Calculations on the (211) SmPt4In surface (No. 216) with r2SCAN meta-GGA yield an E_surf of 1.42 J/m^2. In the lab, Li2SnSe3 (Cc) shows a volume of 25.08 Å³/atom (173 K, diffraction). Calculations on Li2SnSe3 (No. 36) with r²SCAN+rVV10 yield a volume of 25.7 Å3/atom. Calculations on Co3PtN (No. 63) with r2SCAN meta-GGA yield a shear modulus of elasticity of 57 GPa and a Young modulus of 154 GPa. Calculations on antifluorite Be2C with QSGW yield a theoretical band gap of 2.61 eV. Calculations on SrScHf2N4 (No. 12) with r2SCAN meta-GGA yield a shear modulus of elasticity of 137 GPa and a Young modulus of 331 GPa. With r²SCAN+rVV10, we obtain for the (010) surface of Mg2CdTe3 (Cc) an E_surf of 0.42 J/m^2. Calculations on the (105) surface of Zn2Al (I4/mmm) (slab: large) with the study of adsorption in BEEF-vdW (on RPBE's structures) yield a Bayesian error estimate σ for the adsorption energy of chlorine (BEEF-vdW) of 0.15 eV, a BEEF-vdW ensemble standard deviation of the OH adsorption energy of 0.25 eV and a Bayesian error estimate (BEEF-vdW) for the difference in chlorine and OH adsorption energies of 0.16 eV. Calculations on the (100) Mn3Pd2 surface (No. 12) with RPBE yield an energy of hydrogen adsorption with the revised Perdew–Burke–Ernzerhof (RPBE) functional of -0.46 eV.